We ran DFT (LDA) on epsilon-TiO and found that its volume per atom is 9.8 Å3/atom. Experiment gives TiO (Fm-3m) a volume of 9.89 Å³/atom (diffraction).
When triclinic SnCSi4 (space group P1) is calculated with DFT-PBE (remark: doubtful: it includes the strain energy of another functional's geometry), the ΔHf is 0.24 eV/atom.
When the (110) surface of chalcopyrite CdSnAs2 (space group I-42d) (4.3 Å film) is calculated with SevenNet-l3i5 (machine-learned potential), the surface energy is 0.36 J/m^2.
We ran DFT-PBEsol on the (100) surface of rutile MgF2 (space group P42/mnm) (11.7 Å film) and found that its computed min. direct gap is 6.446 eV. Experimentally, bulk MgF2 (P42/mnm) has a band gap of 12.0 eV.
When P on the O site (P_O) (1-fold site) in trigonal ScTlMo2O8 (space group P-3m1) (dopant: P, 4.17%) is calculated with DFT-PBEsol, the M_tot per cell is 1 μ_B and the maximum atom-resolved spin moment is 0.285 μ_B.
We ran HSE06@PBE on wurtzite GeC (space group P63mc) and found that its computed band-gap energy is 3.23 eV.
When the neutral Ti self-interstitial (Ti_i) in rhombohedral TiSiC2 (space group R3m) (28-site supercell, all Δμ = 0 relative to the elemental phases) is calculated with DFT (r2SCAN) (remark: doubtful: it includes the strain energy of another functional's geometry), the formation energy E_f is 2.28 eV.
We ran DFT-PBE on the (001) surface of rock-salt PbSe (space group Fm-3m) (12.3 Å film) (remark: doubtful: it includes the strain energy of another functional's geometry) and found that its surface energy is 0.16 J/m^2.